Computed values

- Ca2Pd2Sn (#15): DFT (r2SCAN) bulk modulus 66 GPa
- monoclinic Y2WO6, yttrium-site calcium: the study of a defect (r²SCAN, against HSE06's band edges, with one trapped carrier's self-interaction removed) defect's formation energy in mid-gap, under the growth that favours it 0.56 eV
- Hf6Zr3N (#36): r²SCAN+rVV10 density 10.96 g/cm³, energy above competing phases 24 meV/atom, cohesive energy 6.72 eV/atom, states at Fermi level 0.63 per eV per atom
- pyrite-type CuSe2: r²SCAN+rVV10 shear modulus 32 GPa, Young's modulus 84 GPa
- Pb3Fe2Te2O12 (#9): hybrid DFT (HSE06) energy of formation -1.26 eV per atom
- AgCuCdSnSe4 (I-4), (123) surface: DFT (r2SCAN) surface energy 0.42 J/m²
- CdAlSbTe (#25), (0 1 0)-oriented surface: r²SCAN+rVV10 (remark: from the mean of two faces 0.5 eV apart) semilocal ionisation energy 4.78 eV, semilocal electron affinity 4.05 eV
- Rh2UO6 (P42/mnm): DFT (r2SCAN) shear modulus 66 GPa, Young's modulus 180 GPa
- FeCo3Al2 (#123): DFT (r2SCAN) shear modulus 125 GPa, Young's modulus 307 GPa
- YZr5N6 (#12): r²SCAN+rVV10 volume 12.3 Å³ per atom
- MgCdZn2S4 (#7): DFT (r2SCAN) bulk modulus 68 GPa
- LiCu3TiSe4 (#215): the study of doping limits (r²SCAN+rVV10, against HSE06's band edges) n-type doping limit below the conduction-band bottom 1.06 eV, p-type doping limit above the valence-band top -0.32 eV, lower doping limit -0.32 eV
- Y2MgNi2 (#127): the learned potential PET-OMATPES (at r²SCAN's structures) formation energy by a learned potential -0.330 eV per atom, height above the mixture of other formulas by a learned potential -1 meV per atom, pressure by a learned potential at DFT's cell 0.0 GPa
- CdAl5 (#191), (21-31)-oriented surface: r²SCAN+rVV10 (remark: perhaps lowered by a distortion) surface energy 0.62 J/m²
- Gd3Ta12SbO36 (#8), (1 1 0)-oriented surface: DFT (r2SCAN) surface energy 1.14 J/m²
- AgNb2Se4 (#62): DFT (r2SCAN) volume 22.7 Å³ per atom
- NiCu4Al5 (#12), (1 1 -2)-oriented surface, ISPIN = 1: DFT (r2SCAN) work function 4.31 eV
- CoNiSb6 (#12): r²SCAN+rVV10 shear modulus 52 GPa, Young's modulus 130 GPa
- Ruddlesden–Popper Sr4Ti3O10: hybrid DFT (HSE06) computed least direct gap 3.71 eV, computed band gap with spin-orbit coupling 3.36 eV [measured: Sr4Ti3O10 (I4/mmm): band gap 3.39 eV (film, 49.3 nm, in the basal plane, ellipsometry and reflectivity)]
- TmNb2Al4 (#139), (1 0 3)-oriented surface: r²SCAN+rVV10 work function 3.85 eV
- tetragonal BaO2 (I4/mmm), (110) surface: the study of adsorption in HSE06+D4 (starting from r²SCAN's structures) adsorption energy of F by HSE06+D4 0.54 eV
- ScWSi (Pnma), (101) surface: DFT (r2SCAN) surface energy 2.02 J/m²
- Ta2NiS6 (#12): r²SCAN+rVV10 bulk modulus 48 GPa
- Ca3PdCu (#146): DFT (r2SCAN) bulk modulus 35 GPa
- HoAuPb (F-43m): DFT (r2SCAN) volume 25.7 Å³ per atom [measured: volume 25.27 Å³/atom (diffraction)]
- Sr2Cu3O5 (#65), (0 1 0)-oriented surface, slab: large: DFT (r2SCAN) adsorption energy of H by r2SCAN -1.86 eV, adsorption energy of CH3 by r2SCAN -0.46 eV, adsorption energy of H less that of CH3 by r2SCAN -1.40 eV
- chalcopyrite BeSiAs2, (1 1 0)-oriented surface: DFT (r2SCAN) adsorption energy of whole H2 in r2SCAN -0.06 eV
- Sr8Al12O24TeSe (#215), (1 1 1)-oriented surface: DFT (r2SCAN) (remark: may be polar) surface energy 1.35 J/m²
- kesterite-type Cu2ZnGeTe4, interstitial potassium: the study of a defect (r²SCAN, against HSE06's band edges) defect's formation energy in mid-gap, under the growth that favours it 2.94 eV, interstitial's formation energy in mid-gap, from its element 0.75 eV
- MnCoAl5 (#123): DFT (r2SCAN) energy of formation -0.28 eV per atom
- BaHfSi3O9 (#188): r²SCAN0 computed least direct gap 7.74 eV, density 4.59 g/cm³, energy above competing phases -21 meV/atom
- Ti2Pd5Ag4Pb (#123), (0 0 1)-oriented surface: DFT (r2SCAN) surface energy 0.61 J/m²